compound; space group; observed; functional; shear modulus μ [GPa]; modulus of elasticity [GPa]; Poisson's coefficient ν; density ρ [g cm⁻³]; B [GPa]; universal anisotropic index
neodymium zirconium oxide (Nd2Zr2O7); #227; shear modulus 86 GPa (powder), Young's modulus 162 GPa (293 K), Poisson's ratio 0.271 (powder), density 6.34 g/cm³, bulk modulus 140 GPa (powder, high-pressure X-ray diffraction); r2SCAN; 94.3; 240; 0.27; 6.30; 176; 0.00
Ta3Ru5B2; #127; -; r2SCAN; 173; 437; 0.26; 13.4; 305; 0.05
Fe14O15; P-1; -; r2SCAN+U; 67.6; 179; 0.32; 5.65; 170; 0.12
Cu2Ag5; #139; -; r2SCAN; 33.1; 90.7; 0.37; 10.1; 114; 1.6
MnPd6Ge; #123; -; r2SCAN; 43.9; 121; 0.38; 10.7; 168; 2.0
LaNiPdSbAs; #129; -; r2SCAN; 43.1; 114; 0.33; 8.38; 111; 0.02
half-Heusler TiPtGe; -; -; r2SCAN; 67.4; 178; 0.32; 9.97; 167; 0.58
Sr2Rh5Ga4; #69; -; r2SCAN; 44.2; 116; 0.32; 7.71; 103; 0.39